Calculations on the Pt_Co defect (next to 7 Si) in Ru3Co5Si8 (R3, no. 146) (1 in 10) with r2SCAN yield a spin polarisation near the Fermi level of -34.93 %, a net spin moment of the cell of 5.007 μB and a largest spin moment on one atom of 0.922 μB.

Calculations on Cu substituting for Mn (site 3 of 3) in La2Mn3RhP4 (P-4m2) (1 in 9) with optB88-vdW (remark: doubtful: the result may owe much to the strain of another method's geometry) yield a spin polarisation near the Fermi level of -9.04 % and a largest spin moment on one atom of 1.974 μB.

With r2SCAN+D3(BJ), we obtain for a vanadium dopant on a titanium site in L12 TiPd3 (Pm-3m, no. 221) (1 in 8) a spin polarisation near the Fermi level of 23.16 % and a largest spin moment on one atom of 1.998 μB.

With PBEsol, we obtain for UPtGa5 (P4/mmm, no. 123) (remark: not the ground state; doubtful) a spin polarisation near the Fermi level of 38.35 % and a largest spin moment on one atom of 0.806 μB. Measurements on it find an ordered moment of 0.25 μB (for U).

Calculations on Mo substituting for Nb in cubic perovskite BaNbO3 (Pm-3m) (1 in 8) with mBEEF (remark: doubtful) yield a spin polarisation near the Fermi level of -30.78 % and a net spin moment of the cell of 0.421 μB.

With PBEsol, we obtain for the (101) surface of MnFe2Al3 (P4/mmm) (10.8 Å film) (remark: doubtful) a spin polarisation near the Fermi level of -33.42 %.

With PBEsol, we obtain for a (10-10)-oriented film of Mg2Eu (about 11 Å thick, with Y for the outermost Eu) a spin polarisation near the Fermi level of 22.53 % and a largest spin moment on one atom of 6.995 μB.

Calculations on the neutral V_Co defect (next to 8 Co and 4 Nb) in TaNbCo5Ni (P4/mmm, no. 123) (32-atom cell) with r2SCAN+rVV10 yield a spin polarisation near the Fermi level of -59.92 % and a largest spin moment on one atom of 0.906 μB.

With vdW-DF-cx, we obtain for F substituting for O (next to 1 Fe and 1 Mn) in Sr3MnFeO7 (I4mm) (1 in 28) (remark: doubtful) a spin polarisation near the Fermi level of -25.40 % and a net spin moment of the cell of 26.59 μB.

With HSE06, we obtain for the (010) surface of CoCu7 (P21/m) (5.0 Å film) (remark: doubtful) a spin polarisation near the Fermi level of 5.32 %.

With r2SCAN, we obtain for the neutral O_i defect in Ba6Os2N6O (R-3, no. 148) (30-atom cell) (remark: doubtful: the cells may be in different spin or electronic states, so their differences needn't come from the stated change) a spin polarisation near the Fermi level of 74.36 % and a net spin moment of the cell of 6 μB.

With LDA, we obtain for a (110)-oriented surface of MnCu2Al Heusler alloy (6.2 Å film) (remark: doubtful) a spin polarisation near the Fermi level of -21.46 %.

With optB86b-vdW, we obtain for the Pt_Ru defect in NbRuCoAg (Pmmm, no. 47) (25% Pt) (remark: doubtful: the average over energy may be far from the value at the Fermi level itself, and can even change the other way) a spin polarisation near the Fermi level of -21.92 %.

Calculations on a vanadium dopant on a palladium site in B20 PdAl (3.12% V) with PBEsol yield a spin polarisation near the Fermi level of 8.05 %, a net spin moment of the cell of 2.921 μB and a largest spin moment on one atom of 2.174 μB.

With r2SCAN, we obtain for the neutral V_Al defect (next to 10 Al and 2 Cr) in CrAl8 (I4/mmm, no. 139) (27-atom cell) (remark: doubtful) a spin polarisation near the Fermi level of 6.09 % and a net spin moment of the cell of 9.173 μB.

Calculations on a (101)-oriented surface of Ru2Co2CuAl5 (P4/mmm, no. 123) (11.6 Å film) with PBEsol (remark: doubtful) yield a spin polarisation near the Fermi level of -17.52 %.